K4CuIn5Se10 in Cc by HSE06 → calculated band gap 2.48 eV
Na2SnCl4 in Fmm2 by r2SCAN+rVV10 → volume 26.0 Å³/atom
α-trititanium pentoxide by r2SCAN → volume 11.5 Å³/atom [experiment: volume 10.77 Å³/atom (diffraction)]
Zr(SeO3)2 in R-3 by r2SCAN+rVV10 → formation energy -1.78 eV/atom [experiment: Zr(SeO3)2 (phase not stated): formation enthalpy -1609.5 kJ/mol (298.15 K, HF solution calorimetry)]
AlSb3O6 in P21 by r2SCAN+rVV10 → formation energy -1.85 eV/atom
HgAs2O6 in P-31m by r2SCANh → calculated least direct gap 3.29 eV, calculated band gap with spin-orbit coupling 2.39 eV, density 7.25 g/cm³, energy above competing phases -54 meV/atom
SmLuO2(O2) in Cm by HSE06 (remark: 4f levels left out) → calculated least direct gap 5.86 eV
Sc2RhIr in P4/mmm by PBEsol → shear modulus 67 GPa, Young's modulus 177 GPa
MgZnSe2 in Pmn21 by r2SCAN+rVV10 → formation energy -1.13 eV/atom
Sn2GeRuS4 in P1 by HSE06 → calculated least direct gap 2.14 eV
BaTiO3 (BTO) in Cmc21 by r2SCAN → static dielectric constant 95.2 [experiment: BaTiO3 (perovskite, P4mm): static permittivity 1700 (ceramic)]
Cs2NaInBi2 in Ibam by r2SCAN+rVV10 → magnetic moment 0.00 μB/atom
B21O24N5 in R32 by HSE06 → calculated band gap 6.35 eV
MgNiMnF6 in Pna21 by r2SCAN+U → bulk modulus 99 GPa
Co5GaB2 in I4/mcm by r2SCAN (remark: the magnetic order is undecided) → largest atomic moment 1.12 μB, magnetisation 0.78 T, size of the spin polarisation at Fermi level 15 %, lead of parallel spins over the best other order 0.0 meV per magnetic atom
ZnCN2 in I-42d by r2SCAN → volume 13.1 Å³/atom [experiment: volume 13.16 Å³/atom (293 K, diffraction)]